[SevenNet-l3i5 (machine-learned potential)] ZrAl2BaO6 (#155): volume = 11 A^3/atom
[DFT-PBEsol] PtCr3N (#221), (111) in-plane biaxial strain of +3.6% (remark: doubtful): volume = 11 A^3/atom
[MACE-MPA-0 (machine-learned potential)] WO3 (Pm-3m), -1.2% uniaxial strain along [111]: volume = 14 A^3/atom; vs lab value: unstrained WO3 (P21/c): volume = 13.22 Å³/atom (diffraction)
[DFT-PBEsol] CuHgBa2O4 (#123), (100) in-plane biaxial strain of +2.4%: volume = 19 A^3/atom
[DFT-PBE] Ru2BiNaO6 (#146): volume = 12 A^3/atom
[DFT-PBEsol] Heusler InNi2Mg: volume = 14 A^3/atom
[DFT-PBEsol] ordered Mg0.5Zn0.5SnO3 (#146): volume = 11 A^3/atom
[DFT-r2SCAN] Ga2BaH2 (#164), +3% strain applied along the [0001] axis: volume = 18 A^3/atom; vs lab value: unstrained Ga2BaH2 (P-3m1): volume = 17.40 Å³/atom (diffraction)
[DFT (LDA)] NbBiBa2O6 (#123), under an applied pressure of 8 GPa: volume = 15 A^3/atom
[DFT-PBE] InAuCs2Cl6 (#31), under an applied pressure of 4 GPa: volume = 27 A^3/atom
[PET-OMat-S (machine-learned potential)] Pt4GeSi3 (Pm): volume = 16 A^3/atom
[DFT-PBEsol] chalcopyrite cadmium tin diphosphide (#122): volume = 25 A^3/atom
[DFT-PBEsol] BaCaSn2O6 (P4/mmm): volume = 14 A^3/atom
[SevenNet-l3i5 (machine-learned potential)] ordered SrZr0.5Hf0.5O3 (#25): volume = 15 A^3/atom
[SevenNet-l3i5 (machine-learned potential)] MoCrN2 (#164), (10-10) in-plane biaxial strain of -1%: volume = 9 A^3/atom
[DFT-PBEsol] TiN (titanium mononitride): volume = 9 A^3/atom; vs lab value: volume = 9.51 Å³/atom (diffraction)
[DFT-PBEsol] SnTi2PbO6 (#123), under an applied pressure of 9 GPa: volume = 11 A^3/atom
[PBE+D3(BJ)] Sn7ZnO8 (#107): volume = 17 A^3/atom
[DFT-PBE] HgPbTe2 (#156): volume = 42 A^3/atom
[GFN1-xTB (tight binding)] zinc-blende boron monophosphide (#216), (001) in-plane biaxial strain of +3%: volume = 12 A^3/atom; vs lab value: unstrained BP (F-43m): volume = 11.77 Å³/atom (diffraction)
[SevenNet-0 (machine-learned potential)] rock-salt chromium mononitride (#225) (remark: not the ground state): volume = 9 A^3/atom; vs lab value: volume = 8.92 Å³/atom (diffraction)
[MACE-MPA-0 (machine-learned potential)] MnCu6O8 (#166): volume = 10 A^3/atom
[PET-OMat-S (machine-learned potential)] Sn2SiC3 (#8): volume = 17 A^3/atom
[PET-OMat-S (machine-learned potential)] CaCu5-type Cu5Y (#191), (0001) in-plane biaxial strain of -1%: volume = 15 A^3/atom; vs lab value: unstrained Cu5Y (P6/mmm): volume = 14.81 Å³/atom (diffraction)